First-principles data

LDA gives the (110) ZrSnS4 surface (Imma) (10.2 Å thick layer) an ionization potential (IP) of 6.35 eV.

PET-OMat-S+D3(BJ) (machine-learned potential) gives substitutional lead on the gallium site in a sheet of ordered In0.5Ga0.5Se (substituted fraction x = 1/9) a substitution energy of 1.08 eV.

PET-MAD-S 1.6 (machine-learned potential) gives Sn3PbGe4Si4 (P1) a bulk elastic modulus of 58 GPa.

LDA gives the (100) D022 TiAl3 surface (I4/mmm) (7.7 Å thick layer) (remark: doubtful: it includes the strain energy of another functional's geometry) a surface energy per unit area of 2.09 J/m².

PBEsol predicts that the (110) orthorhombic NiSi surface (Pnma) (8.4 Å thick layer) has an average nearest-neighbor distance ⟨d_NN⟩ of 2.212 Å, a vertical distance between the film's topmost and bottommost nuclei of 7.379 Å and a separation of the closest pair of atoms of 2.139 Å.

HSE06@PBE gives a sheet of ordered In0.5Ga0.5S (P3m1) (N = 2 layers) a calculated E_g^dir of 2.337 eV.

r2SCAN predicts that a neutral Ga vacancy (site 2 of 2) in InGaAs2 (Amm2) (32-atom cell, from the pure elements) has a formation enthalpy of 3.70 eV.

SevenNet-0 (machine-learned potential) predicts that the (010) BaSe2 surface (C2/c) (4.8 Å thick layer) (remark: doubtful) has a surface energy per unit area of 0.36 J/m².

RPBE gives ordered InSb0.375P0.125As0.5 (R3m) (remark: doubtful: it includes the strain energy of another functional's geometry) a ΔH_mix relative to In2PAs (R3m) and In2SbAs (R3m) of 10.10 meV per atom.

LDA gives the (11-20) surface of ZnSiN2 (P3m1) (7.7 Å film) a calculated VBM–CBM gap of 1.07 eV.

PBE predicts that the (010) surface of Ta2WCN2 (Amm2) (4.6 Å film) has an average nearest-neighbor distance ⟨d_NN⟩ of 2.006 Å, a vertical distance between the film's topmost and bottommost nuclei of 3.494 Å and a separation of the closest pair of atoms of 1.980 Å.

When Sr2NiWO6 (I4/m) is measured, a = 5.541, c = 7.926 Å (1.5 K, neutron powder diffraction). PBEsol gives Sr2NiWO6 (I4/m) a cell parameter a of 5.517 Å and a cell parameter along the c axis of 7.914 Å.

PBE gives the (11-20) LaCu2 surface (P6/mmm) (8.6 Å thick layer) a work function Φ of 3.00 eV.

PET-MAD-S 1.6 (machine-learned potential) predicts that the (110) surface of beta1-Cu3Al (Fm-3m) (6.2 Å film) has a surface energy per unit area of 1.63 J/m².

PBEsol predicts that the (110) surface of Zn2SO (P4/mmm) (4.7 Å film) has a surface energy per unit area of 0.04 J/m².

PBE+D3(BJ) gives SeS2 (C2) a cell parameter a of 7.472 Å, a lattice parameter b of 3.991 Å and a cell parameter along the c axis of 4.677 Å.

LDA gives Ga3AsSb2 (I-4m2) a formation enthalpy of -0.17 eV atom⁻¹.

PBE gives the (10-10) TaNb2N3 surface (P-62m) (4.5 Å thick layer) a calculated VBM–CBM gap of 0.00 eV.

PET-MAD-S 1.6 (machine-learned potential) gives Y4P2S3 (P-43m) a V/N of 29.6 Å3/atom.

BLYP gives substitutional indium on the germanium site (site 3 of 5) in Ge5Si (P-3m1) (x_In = 10%) (remark: doubtful) a net magnetic moment of the simulation cell (spin only) of 0.114 Bohr magnetons and a largest local magnetic moment (spin contribution) of 0.029 Bohr magnetons.

PBE predicts that AgAl (I4_1/amd) has a density of states N(E) averaged over approximately E_F ± 0.2 eV of 0.353 states/eV per atom and a Fermi-surface average of v_F of 10.38 10⁵ m/s.

PBEsol predicts that TiNbC2 (R-3m) has a density of states N(E) averaged over approximately E_F ± 0.4 eV of 0.311 states/eV per atom.

PBE gives a neutral magnesium interstitial in MgSc (R-3m) (32-atom supercell) a density of states N(E) averaged over approximately E_F ± 0.4 eV of 1.003 states/eV per atom.

PBEsol+D3(BJ) predicts that the (100) beta-Ga2O3 surface (C2/m) (17.9 Å thick layer) (remark: doubtful: it includes the strain energy of another functional's geometry) has a surface energy per unit area of 0.92 J/m².

AM05 predicts that LaYN2 (P4/mmm) has a ΔH_mix relative to LaN (Fm-3m) and YN (Fm-3m) of 84.63 meV per atom.

HSEsol predicts that a sheet of WSTe (P63mc) (2 layers) has a calculated E_g^dir of 1.042 eV.

PBEsol gives a neutral tin interstitial in ordered Sn0.125Si0.875 (R3m) (32-atom supercell) a maximum host-atom displacement Δr_max of 2.200 Å.

PBE gives HfWN2 (P-6m2) an elastic Debye temperature θ_D of 540.5 K.

PBEsol predicts that the (010) ordered Zr1.5Ti0.5N surface (Amm2) (7.7 Å thick layer) has a work function Φ of 3.40 eV.

MACE-MPA-0 (machine-learned potential) gives ordered AlP0.25As0.25Sb0.5 (Cm) (remark: without LO-TO splitting) a highest Γ-point phonon frequency of 394 cm-1.

PBEsol predicts that NaBeAs (P63/mmc) has a calculated E_g^dir of 1.397 eV.

When TaC (fcc, Fm-3m) is measured, the density is 14.48 g/cm³. PBEsol predicts that WC-type TaC (P-6m2) has a cell parameter a of 3.025 Å, a cell parameter along the c axis of 2.862 Å, a ρ_calc of 14.13 g cm⁻³, an average nearest-neighbor distance ⟨d_NN⟩ of 2.258 Å and a separation of the closest pair of atoms of 2.258 Å.